Calculated properties

When B1 Mg3 N3 [P4/mmm] is calculated with PET-OMat-S (machine-learned potential), the shear modulus (Hill average) is 53.74 GPa, the Young's modulus (Hill average) is 138.8 GPa, the elastic constant C11 is 244.7 GPa, the elastic constant C12 is 27.18 GPa, the elastic constant C13 is 56.50 GPa and the elastic constant C33 is 229.3 GPa.
We ran WC on Bi4 Li1 Nb3 O14 [C2/c] and found that its computed band gap is 2.84 eV. In the lab, it shows a band gap of 3.0 eV.
When Hf4GaS8 [F-43m] is calculated with MS1, the energy of formation is -1.42 eV/atom.
We ran HSE06 on Cd1 Co2 La2 Zn1 [P-3m1] (on the lattice of La2Pd2ZnCd) and found that its computed band gap is 0.00 eV.
When MgPbMo2O8 [I-4] is calculated with r²SCAN, the volume is 13.0 Å³/atom.
We ran SevenNet-0 (machine-learned potential) on Au4MnTe4 [I-42m] (remark: doubtful: it relaxed to a cell whose proportions differ from the given one's by over 8%; without LO-TO splitting) and found that its top optical phonon is 147 cm-1.
When Cu2 O7 P2 [P21/c] is calculated with HSE06, the computed band gap is 3.52 eV.
We ran PET-OMAD-S (machine-learned potential) on lonsdaleite Ge (+4.5% biaxial strain in the (11-20) plane) and found that its volume is 24.4 Å³/atom. In the lab, unstrained Ge (Fd-3m) shows a volume of 22.64 Å³/atom (298 K, diffraction).